Calculated properties

Q: What does DFT-PBEsol give for monoclinic BaSb2 [P2_1/m, monoclinic]?
A: The volume is 33.7 Å³ per atom.

Task: estimate the DFT-HSE06 result for tetragonal Hf2Zr2MnFe3 [P4mm, tetragonal] (2/2 superlattice) (remark: doubtful).
Answer: volume 17.2 Å³ per atom

Q: What does DFT-r2SCAN give for monoclinic CrIrNi [P2_1/m, monoclinic]?
A: The volume is 12.0 Å³ per atom.

Q: What does PET-OMAD-S (machine-learned potential) give for tetragonal ZrCuSiP [P4/nmm, tetragonal]?
A: The volume is 14.8 Å³ per atom.

Task: estimate the PET-OMat-S+D3(BJ) (machine-learned potential) result for Cu2SnS3 [Cc].
Answer: volume 19.6 Å³ per atom
In the lab, it shows a volume of 20.11 Å³/atom (diffraction).

Task: estimate the PET-OMAD-S (machine-learned potential) result for Sr2Li2BiSbTe6 [Pm] (1 + 1 superlattice).
Answer: volume 31.5 Å³ per atom

Q: What does PET-MAD-S 1.6 (machine-learned potential) give for BaAgS2 [Cmcm]?
A: The volume is 26.6 Å³ per atom.

Q: What does DFT-HSE06 give for cubic MgVIrZn [F-43m, cubic]?
A: The volume is 14.2 Å³ per atom.

Task: estimate the DFT-PBEsol result for monoclinic VFe2Pt2 [C2/m, monoclinic] (remark: doubtful).
Answer: volume 13.1 Å³ per atom

Task: estimate the DFT-PBEsol result for tetragonal SrMg2CuIn [I4mm, tetragonal].
Answer: volume 24.4 Å³ per atom

Q: What does PET-OMat-S (machine-learned potential) give for cubic Mn2CoAl [F-43m, cubic]?
A: The volume is 11.6 Å³ per atom.

Q: What does PET-MAD-S 1.6 (machine-learned potential) give for orthorhombic ordered Mg0.5Cd0.5At2 [P222_1, orthorhombic] (4/4 superlattice) (remark: doubtful: it relaxed to a cell whose proportions differ from the given one's by over 8%)?
A: The volume is 44.1 Å³ per atom.